DFT results

ZrMn2O6 in P-31m, No. 162, external pressure of 2.5 GPa; DFT (PBEsol) (remark: not the ground state); computed band gap: 1.09 eV
β-Li3N in P63/mmc; HSE06 hybrid DFT; computed band gap: 2.30 eV; vs measured: Li3N (P6/mmm): band gap = 2.2 eV (300 K)
C5Ge4Si3 in P3m1; HSE06 hybrid DFT; computed band gap: 0.00 eV
ordered Zn0.5Cd0.5At2 in P222_1, No. 17, superlattice with 2/2 periodicity; HSE06 hybrid DFT; computed band gap: 2.60 eV
wurtzite BP; HSE03; computed band gap: 1.53 eV; vs measured: BP (F-43m): band gap = 2.0 eV (298 K)
rock-salt MgSe, +1.2% axial strain in the [001] direction; HSE06 hybrid DFT; computed band gap: 2.56 eV; vs measured: unstrained MgSe (zinc blende, F-43m): band gap = 4.05 eV (300 K)
ordered Cd0.25Zn0.75Se0.25S0.75 in Amm2, No. 38; evGW0@PBEsol; computed band gap: 2.20 eV
WAlO4 in C2/m, No. 12; HSE06 hybrid DFT; computed band gap: 2.34 eV
Co3Al2Ge2 in Immm, No. 71, -0.5% isotropic strain within the (100) plane; LAK; computed band gap: 0.00 eV
PbHgBr2I2 in C2/m, No. 12; HSE06+D3(BJ); computed band gap: 2.09 eV
Cd2AlBiO6 in R3, No. 146; r²SCAN+D4; computed band gap: 0.94 eV
ordered MgS0.25Te0.75 in R3m, No. 160; DD-r²SCANH+SOC; computed band gap: 3.17 eV
Ta2V3Mn in R-3m, No. 166; HSEsol; computed band gap: 0.00 eV
LaAuO3 in Ama2; HSE06 hybrid DFT; computed band gap: 3.56 eV
AgAu3TeSe in Cm; HSE06+D3(BJ); computed band gap: 0.54 eV
AlB2-type WB2 in P6/mmm, No. 191; N12; computed band gap: 0.00 eV; vs measured: WB2 (P63/mmc): band gap = 0 eV (metallic, no gap)
Cu2FeSiSe4 in Fmm2; PBEsol+DMFT; computed band gap: 0.84 eV
SnGeSi2O8 in Immm; DD-PBE0; computed band gap: 5.57 eV
W4MoC5 in P-6m2; HSE06 hybrid DFT; computed band gap: 0.00 eV
SrMgIn2Al in I-4m2, No. 119; HSE12; computed band gap: 0.00 eV
Fe7Al2 in P-3m1, No. 164, +3.6% isotropic strain within the (0001) plane; HSE06 hybrid DFT; computed band gap: 0.00 eV
ordered In0.25Al0.75P0.25Sb0.75 in R3m, No. 160; r²SCAN+rVV10; computed band gap: 0.68 eV
BaMg2ZnGa in I4mm, No. 107; r²SCAN+D3(BJ)-ATM; computed band gap: 0.00 eV
tetragonal CaWO4; HISS; computed band gap: 6.71 eV